Compound, Symmetry, System, measured, Functional, Remark, Result
CLi(010) surface, Immm, thickness t = 12.0 Å, -, PBEsol, -, conduction band minimum below the vacuum level 3.60 eV
ordered Hf0.5Ti0.5O2, P2/c, -, Hf0.5Ti0.5O2 (Pbcn): density 7.21 g/cm³, PBEsol, -, crystal density 6.398 g/cm^3; average nearest-neighbour interatomic distance 1.945 Å; lattice parameter along the a axis 5.459 Å; b-axis lattice constant 5.469 Å; unit-cell edge length c 5.728 Å; lattice parameter β (conventional cell) 118.2 degrees
α-cristobalite GeO2(001) surface, P4_12_12, thickness t = 5.5 Å, -, PBEsol, doubtful: it includes the strain energy of another functional's geometry, surface energy per unit area 1.55 J m-2
Ge2Si4Ta2Ti, C222, -, -, SevenNet-l3i5 (machine-learned potential), -, Hill-averaged shear modulus G_H 73.73 GPa; Young's modulus (Voigt–Reuss–Hill average) 189.3 GPa; maximum phonon frequency at Γ (simulation cell) 364.6 cm^-1; alloy formation enthalpy from the C222 parent compounds Ta3Ge2Si4 and Ti3Ge2Si4 -1.117 meV/atom
C2K2Pd(11-20) surface, P-3m1, thickness t = 10.4 Å, "bulk C2K2Pd (P-3m1): smallest direct gap 2.55 eV (powder, diffuse reflectance)", PBE, -, calculated E_g^dir 1.161 eV
SeTe2Zn3(11-20) surface, P3m1, thickness t = 8.5 Å, -, r2SCAN, -, conduction band minimum below the vacuum level 3.38 eV
Hg2ZnS2Se, P3m1, "(11-20) surface, 4.2 Å film", -, PBE, -, conduction band minimum below the vacuum level 4.19 eV
CNVW(11-20) surface, R3m, thickness t = 6.1 Å, -, PBE, -, surface energy per unit area 2.04 J m-2